{"compound": "Hf₄Se₃S₅", "space_group": "Cm, No. 8", "method": "PBE+D3(BJ)", "length of lattice vector a [Å]": 12.63, "b [Å]": 7.298, "lattice parameter c [Å]": 5.932, "calculated density [g/cm³]": 6.748, "mean nearest-neighbour (NN) spacing [Å]": 2.566, "interaxial angle β in the conventional cell [deg]": 90.42}
{"compound": "silver indium telluride", "space_group": "R-3m, No. 166", "method": "DFT (r2SCAN)", "length of lattice vector a [Å]": 4.260, "lattice parameter c [Å]": 20.78}
{"compound": "SnSi₃", "space_group": "P3m1, No. 156", "method": "DFT (r2SCAN)", "length of lattice vector a [Å]": 4.024, "lattice parameter c [Å]": 6.688, "calculated density [g/cm³]": 3.593, "mean nearest-neighbour (NN) spacing [Å]": 2.421, "average distance from Si to its 4 nearest neighbors [Å]": 2.460}
{"compound": "defect chalcopyrite cadmium gallium selenide", "space_group": "I-4, No. 82", "system": "Zn on the Ga site (site 1 of 2), on 1 of 10 sublattice sites", "method": "DFT (r2SCAN)", "length of lattice vector a [Å]": 5.789, "lattice parameter c [Å]": 10.87, "doped-site bond distance d_avg, averaged over the 4 nearest neighbours [Å]": 2.454, "relative variation of the volume per atom [%]": -0.477}
{"compound": "In₄Se₃S", "space_group": "P3m1, No. 156", "method": "PBE+D3(BJ)", "length of lattice vector a [Å]": 4.000, "lattice parameter c [Å]": 16.45}
{"compound": "L11 PtCo", "measured": "PtCo (P4/mmm): density 15.5 g/cm³ (permanent magnet grade)", "method": "DFT-PBE", "length of lattice vector a [Å]": 2.704, "lattice parameter c [Å]": 12.90, "calculated density [g/cm³]": 15.49, "mean nearest-neighbour (NN) spacing [Å]": 2.657, "minimum nearest-neighbour distance [Å]": 2.657}
{"compound": "ScInN₂", "space_group": "R-3m, No. 166", "system": "Al on the Sc site, on 1 of 7 sublattice sites", "method": "DFT-PBE", "length of lattice vector a [Å]": 3.262, "lattice parameter c [Å]": 15.74, "doped-site bond distance d_avg, averaged over the 6 nearest neighbours [Å]": 2.162, "relative variation of the volume per atom [%]": -1.601}
{"compound": "Cs₄ZnCl₆", "space_group": "Im-3m, No. 229", "method": "DFT-PBEsol", "length of lattice vector a [Å]": 9.605}
{"compound": "Al₄As₃Sb", "space_group": "R3m, No. 160", "system": "P on the As site (site 2 of 3), on 1 of 12 sublattice sites", "method": "DFT-PBE", "length of lattice vector a [Å]": 4.132, "lattice parameter c [Å]": 40.52, "doped-site bond distance d_avg, averaged over the 4 nearest neighbours [Å]": 2.441, "relative variation of the volume per atom [%]": -0.764}
{"compound": "WC-type zirconium monosulfide", "space_group": "P-6m2, No. 187", "measured": "a = 3.446, c = 3.445 Å (powder)", "method": "DFT-PBE", "length of lattice vector a [Å]": 3.454, "lattice parameter c [Å]": 3.462, "calculated density [g/cm³]": 5.723, "mean nearest-neighbour (NN) spacing [Å]": 2.641, "average distance from S to its 6 nearest neighbors [Å]": 2.641}
{"compound": "aluminum selenide", "space_group": "Cc, No. 9", "measured": "density 3.91 g/cm³ (monoclinic)", "method": "DFT (r2SCAN)", "length of lattice vector a [Å]": 11.81, "b [Å]": 6.772, "lattice parameter c [Å]": 7.387, "calculated density [g/cm³]": 3.818, "mean nearest-neighbour (NN) spacing [Å]": 2.359, "interaxial angle β in the conventional cell [deg]": 121.1}
{"compound": "alpha-ThSi2-type lanthanum disilicide", "measured": "a = 4.28, c = 13.75 Å (C_c (ThSi2 type)), density 5 g/cm³ (tetragonal, ThSi2 type)", "method": "DFT-PBE", "length of lattice vector a [Å]": 4.343, "lattice parameter c [Å]": 13.83, "calculated density [g/cm³]": 4.967, "mean nearest-neighbour (NN) spacing [Å]": 2.620, "minimum nearest-neighbour distance [Å]": 2.356}